Computed values

WC predicts that PtFe (R-3m) has a net spin moment of 1.58 Bohr magnetons per atom. In the lab, PtFe (P4/mmm) shows a saturation moment per atom of 1.7 μB (magnetization).
DFT-PBE predicts that Mn3SnC (Pm-3m) has a cell volume per atom of 11.8 Å³/atom.